First-principles data

Crystal; Space group; System; Functional; Remark; Result; experiment
Hf2Se3; C2/m, #12; -; r²SCAN+D3(BJ); -; average volume per atom 22.1 Å³/atom; -
UNiGa5; P4/mmm; -; LDA; not the ground state; average volume per atom 16.2 Å³/atom; volume 17.32 Å³/atom (diffraction)
AlAuO2; Pna2_1, #33; -; vdW-DF-C09; -; hole effective mass (harmonic mean over directions) 1.863 m₀; -
TaTiPt10; C2/m; -; GGA-PBEsol; -; mean density of states in a window of roughly ±0.4 eV centred on E_F 0.769 states/eV per atom; -
Ca2IrNi3P4; P-4m2, #115; -; r²SCAN; -; mean density of states in a window of roughly ±0.2 eV centred on E_F 0.532 states/eV per atom; -
Mg2SSe; P-4m2, #115; -3% strain along [100], no Poisson relaxation; GLLB-SC; -; calculated min. direct gap 5.281 eV; -
MoNi2; P6/mmm, #191; -; r²SCAN+SOC; -; mean density of states in a window of roughly ±0.2 eV centred on E_F 0.835 states/eV per atom; -
Ni2PtSi4; R-3m, #166; -; MACE-MPA-0 (machine-learned potential); -; "G_VRH 60.92 GPa; Hill Young's modulus E_H 163.0 GPa; elastic tensor component C11 225.8 GPa; elastic tensor component C12 153.1 GPa; elastic tensor component C13 106.4 GPa; elastic tensor component C33 330.5 GPa"; -
NbO10Ta3; P1, #1; under uniaxial strain of -1.5% in the [100] direction; evGW0@r²SCAN; -; calculated min. direct gap 4.854 eV; -
Mg2O5Zn3; Imm2, #44; biaxially strained by -3% in the (001) plane; rigid-ion Morse (force field); -; "strain-induced change in total energy 5.742 meV/atom; average in-plane stress (σ_xx + σ_yy)/2 (tensile > 0) -2.772 GPa"; -
N2V2WZr; P2_1/m, #11; -; HSE12s; -; mean density of states in a window of roughly ±0.4 eV centred on E_F 0.354 states/eV per atom; -
YNi2; Fd-3m; -; SevenNet-l3i5 (machine-learned potential); without LO-TO splitting; ω_max(Γ) 251 cm⁻¹; -
BaV3O8; C2/m; -; r²SCAN; -; net spin moment 0.08 μ_B/atom; -
CO2; P42/mnm; at 1 GPa; PBEsol+D3(BJ); -; average volume per atom 12.7 Å³/atom; CO2 (Pa-3) at ambient pressure: volume 14.82 Å³/atom (150 K, diffraction)
Fe4VW; F-43m, #216; -; GGA-PBEsol; -; B_0 265 GPa; -
HfSe10Sn4; P-3m1, #164; biaxially strained by +1% in the (0001) plane; r²SCAN+D3(BJ); -; "hole effective mass (harmonic mean over directions) 0.744 m₀; strain-induced change in total energy 2.068 meV/atom; average in-plane stress (σ_xx + σ_yy)/2 (tensile > 0) 1.292 GPa"; -